r²SCAN+rVV10 run on Sr₂Zn₂I in P6₃/mmc finished: formation energy = -0.80 eV per atom
r2SCAN meta-GGA run on B₂O₃ (boron trioxide) in P6₁ finished: magnetic moment = 0.00 μB per atom
r²SCAN+rVV10 run on ZrBrCl in R3m finished: volume = 23.1 Å³ per atom
r2SCAN meta-GGA run on HgMoO4 in I41/a finished: volume = 13.0 Å³ per atom; vs observed: HgMoO4 (C2/c): volume 13.58 Å³/atom (diffraction)
r²SCAN, of the electrons alone, at long wavelengths run on ZrBr4 in P2/c finished: birefringence = 0.140, refractive index = 1.967
r²SCAN, fully quasi-harmonic run on Zn₅Al in Cmmm finished: mean linear thermal expansion at 300 K in the full quasi-harmonic approximation by r2SCAN = 38.0 10⁻⁶/K
r2SCAN meta-GGA run on Hf₂Zr₃Ir₃S in P6₃/mcm finished: density = 12.51 g/cm³, energy above competing phases = 73 meV/atom, cohesive energy = 7.08 eV/atom, states at Fermi level = 0.55 per eV per atom
r2SCAN meta-GGA run on ReO₃ (rhenium trioxide) in P6/mmm finished: volume = 14.4 Å³ per atom; vs observed: ReO3 (Pm-3m): volume 13.02 Å³/atom (diffraction)
a learned potential, on a structure that the potential relaxed and DFT didn't run on ZnPd₂TiO₄ in P2/m finished: volume by a learned potential, on a structure that it relaxed and DFT didn't = 11.58 Å³ per atom, formation energy by a learned potential, on a structure that it relaxed and DFT didn't = -1.706 eV per atom, energy above rivals by a learned potential, on a structure that it relaxed and DFT didn't = 125 meV per atom
PET-OMat, harmonic, on a structure that the potential relaxed and DFT didn't run on CoBeH₄ in Cmcm, element: H finished: lowest optical phonon at Γ (negative if imaginary) by a learned potential = -122 cm⁻¹, highest phonon at Γ without the LO shift by a learned potential = 1857 cm⁻¹, lowest phonon among the waves that double the cell (negative if imaginary) by a learned potential = -174 cm⁻¹, most imaginary phonon (negative, or 0 if there is none) by a learned potential = -174 cm⁻¹, top of the phonon spectrum by a learned potential = 1898 cm⁻¹
r2SCAN meta-GGA run on Na₂Ca₅I₁₂ in P-1 finished: density = 3.74 g/cm³, energy above competing phases = 19 meV/atom, cohesive energy = 3.22 eV/atom
r2SCAN meta-GGA run on NaLiSn₂Sb₂ in P-3m1 finished: magnetic moment = 0.00 μB per atom
r2SCAN meta-GGA run on Ni₃Pd₃Si₂P in P-62m finished: density = 8.69 g/cm³, cohesive energy = 4.92 eV/atom, states at Fermi level = 0.204 per eV per atom
r2SCAN meta-GGA run on ZrTa₂Tc₂Os in P4mm finished: formation energy = -0.56 eV per atom
r²SCAN+rVV10 run on Ge₃Te₂I₂ in R-3m finished: volume = 30.1 Å³ per atom
HSE06 hybrid DFT run on Ra₂YPaO₆ in Fm-3m finished: calculated least direct gap = 5.57 eV